Computed values

Q: What does LDA give for lead(II) oxide in Pmn21, #31 (in the SnO lattice)?
A: The calculated band gap is 1.60 eV.
Experiment gives unstrained PbO (tetragonal alpha-PbO (litharge), P4/nmm) a band gap of 1.8 eV (single crystal, reflectivity).

Q: What does HSE06 give for Y2ScInN4 in Pmmm (at 5 GPa)?
A: The calculated band gap is 1.77 eV.

Task: estimate the HSE06 result for Pd3Cu5 in Cmmm, #65 (uniaxial strain ∥ [001]: +2.4%) (remark: doubtful: it relaxed to a cell whose proportions differ from the given one's by over 8%).
Answer: calculated band gap 0.00 eV

Q: What does r²SCAN+D3(BJ) give for cubic sodium thioantimonate?
A: The calculated band gap is 2.55 eV.

Q: What does HSE06 give for Co2RhNi3Mg6 in Immm, #71 (ε_biax = +1% in the (001) plane)?
A: The calculated band gap is 0.00 eV.

Task: estimate the PBEsol result for CsLuS2O8 in P-3m1, #164.
Answer: calculated band gap 5.64 eV

Task: estimate the HSE06 result for ordered In0.25Al0.75As in Amm2, #38.
Answer: calculated band gap 1.89 eV

Q: What does HSE06 give for α′-gallium(III) sulfide in Cc, #9 (ε = -1.5% along [010], all other strain components zero)?
A: The calculated band gap is 2.94 eV.
In the lab, unstrained Ga2S3 (Cc) shows a band gap of 3.2 eV.

Q: What does QSGW give for BaMg2O3 in Immm, #71?
A: The calculated band gap is 6.40 eV.

Q: What does LDA give for MgGeP2 in I-42d?
A: The calculated band gap is 1.25 eV.
Measurements on MgGeP2 (sphalerite, F-43m) find a band gap of 2.0 eV.

Task: estimate the LDA result for Zn4SSeTe2 in Cm.
Answer: calculated band gap 0.35 eV

Task: estimate the N12 result for LiLaSn2O6 in R3, #146.
Answer: calculated band gap 2.50 eV

Q: What does PBEsol give for In2Ga4PAs5 in Pmm2?
A: The calculated band gap is 0.20 eV.

Task: estimate the WC result for TiTa2Ru in I4/mmm.
Answer: calculated band gap 0.00 eV

Q: What does RS-DDH+SOC give for MgZrF6 in Fm-3m?
A: The calculated band gap is 12.58 eV.

Task: estimate the LAK result for Mg3ZnO4 in C2/m (at 4.5 GPa).
Answer: calculated band gap 4.54 eV